First-principles data

RuNi2Ag (space group R-3m) (on the lattice of CoNi2Ag) was studied in HSE06, where its computed energy band gap equals 0.0 eV.
Ba3OSe2 (space group P-3m1) was studied in r²SCAN0, where its computed energy band gap equals 3.6 eV.
NaBaYWO6 (space group #216) was studied in HSE06, where its computed energy band gap equals 3.9 eV.
Within HSE06, Cd2HgSSe2 (space group #36) is found to have a computed energy band gap of 1.2 eV.
intermetallic NbRuIrMo (space group #47) (using the NbRuIrCo cell parameters) was studied in HSE06, where its computed energy band gap equals 0.0 eV.
Sn7Si (space group P-43m) was studied in HSE06, where its computed energy band gap equals 0.0 eV.
Sr2ZrTiO6 (strontium zirconium titanium oxide) (space group #6) was studied in HSE06, where its computed energy band gap equals 5.4 eV.
Within optB86b-vdW, In2GaAl2Sb5 (indium gallium aluminum antimonide) (space group #119) is found to have a computed energy band gap of 0.2 eV.
TaV2C2 (tantalum vanadium carbide) (space group #71) was studied in HSE06, where its computed energy band gap equals 0.0 eV.
Nb2MoO8 (space group P1) (+2.4% biaxial strain in the (001) plane) was studied in LDA, where its computed energy band gap equals 1.7 eV.
Within TPSSh, orthorhombic copper germanate (space group #51) (remark: not the ground state) is found to have a computed energy band gap of 1.9 eV. In experiments on CuGeO3 (Pmma), the optical gap is 3.5 eV (roughly, at an unstated temperature, from the absorption edge).
Pt4Sn3SiS4 (space group #1) was studied in HSE06, where its computed energy band gap equals 1.1 eV.
digallium pentatelluride (Ga2Te5) (space group #87) (uniaxial strain ε = +2.4% along [001]) was studied in DD-r²SCANH+SOC, where its computed energy band gap equals 1.5 eV. In experiments on Ga2Te5 (I4/m), the smallest direct gap is 1.36 eV (film, optical absorption corrected for scattering).
Sr2Hf3O8 (strontium hafnium oxide) (space group #12) (1.5 GPa) was studied in GW (G0W0@HSE06), where its computed energy band gap equals 6.7 eV.
Cu2CoCrO4 (copper cobalt chromium oxide) (space group #12) ((001) in-plane biaxial strain of -2.4%) was studied in PBEsol+DMFT, where its computed energy band gap equals 1.1 eV.
Mg3CdO4 (magnesium cadmium oxide) (space group #65) was studied in SCAN0, where its computed energy band gap equals 5.1 eV.
Within HSE06+D3(BJ), indium monotelluride (InTe) (space group #166) is found to have a computed energy band gap of 0.9 eV. Experiment gives InTe (I4/mcm) a band gap of 0.22 eV (polycrystal, optical absorption).
PbHg4Te3Se2 (space group C2/m) was studied in HSE06, where its computed energy band gap equals 0.0 eV.
pyrite-type zinc peroxide ((110) in-plane biaxial strain of +0.5%) was studied in r2SCAN, where its computed energy band gap equals 2.8 eV. In experiments on ZnO2 (Pa-3), the band gap is 4.5 eV (nanostructure, optical measurement).
Within r2SCAN, In2GaP2Bi (space group #8) is found to have a computed energy band gap of 0.0 eV.
Within PBE0-1/3, SnGeSi4 (space group #156) (4 GPa) is found to have a computed energy band gap of 1.6 eV.
LaCuN (lanthanum copper nitride) (space group #131) was studied in HSE06, where its computed energy band gap equals 0.0 eV.
Pd2P4S11O (space group #3) was studied in HSE06, where its computed energy band gap equals 2.1 eV.
Within HSE12s, Hf4RuAlC2 (space group P-6m2) is found to have a computed energy band gap of 0.0 eV.